{"compound": "Ti2GaN", "space_group": "P63/mmc", "system": "Hf substituting for Ti, 1 in 16", "method": "optB88-vdW", "remark": "doubtful: it includes the strain energy of another functional's geometry", "ΔE_sub [eV]": 0.2}
{"compound": "Ti2WRu", "space_group": "P4/mmm", "system": "neutral W vacancy (VW), 32-site supercell, all Δμ = 0 relative to the elemental phases", "method": "HSE06 hybrid DFT", "remark": "doubtful: it includes the strain energy of another functional's geometry", "E_form [eV]": 2.8}
{"compound": "HfTa3WC5", "space_group": "I4mm", "system": "(110) surface, 8.9 Å film", "method": "r2SCAN meta-GGA", "mean nearest-neighbour distance [Å]": 2.131, "vertical distance between the film's topmost and bottommost nuclei [Å]": 6.870, "smallest interatomic separation [Å]": 1.969}
{"compound": "CeGa2", "space_group": "P6/mmm", "method": "vdW-DF2", "net magnetization [Bohr magnetons per atom]": 0.3, "lab value": "saturation moment per atom = 0.4667 μB"}
{"compound": "CaNi3CuB", "space_group": "P6/mmm", "system": "Au substituting for Cu, 1 in 6", "method": "r2SCAN meta-GGA", "ΔE_sub [eV]": -0.6}
{"compound": "NbMoRuC", "space_group": "P-6m2", "method": "vdW-DF3-opt1", "remark": "doubtful: it includes the strain energy of another functional's geometry", "heat of formation [eV per atom]": -0.2}
{"compound": "Hf2ZrS4Te2", "space_group": "P3m1", "system": "neutral Zr vacancy, 36-atom cell, from the pure elements", "method": "optB88-vdW", "remark": "doubtful: it includes the strain energy of another functional's geometry", "E_form [eV]": 4.9}
{"compound": "ordered AlP0.2As0.2Sb0.6", "space_group": "Imm2", "method": "DFT (PBEsol)", "bulk modulus [GPa]": 62}
{"compound": "AgPbSeF(100) surface", "space_group": "P4/nmm", "system": "8.2 Å thin film", "method": "r2SCAN meta-GGA", "E_vac − E_CBM [eV]": 3.3}
{"compound": "Heusler TiCo2Al", "system": "Cd substitutional on Al (CdAl), 1 in every 8 substituted", "method": "r2SCAN meta-GGA", "a-axis lattice constant [Å]": 5.823, "average distance from the impurity site to the 8 nearest atoms [Å]": 2.602, "volume change per atom [%]": 1.242}
{"compound": "NbW3S3Se5", "space_group": "Cm", "system": "neutral Se vacancy (VSe) (site 5 of 5), 24-site supercell, all Δμ = 0 relative to the elemental phases", "method": "rMS-RPBEl", "remark": "doubtful: it includes the strain energy of another functional's geometry", "E_form [eV]": 2.3}
{"compound": "Mn2CoSb", "space_group": "F-43m", "system": "(110) surface, 4.2 Å film", "method": "HSE03", "net magnetization [Bohr magnetons per atom]": 2.5}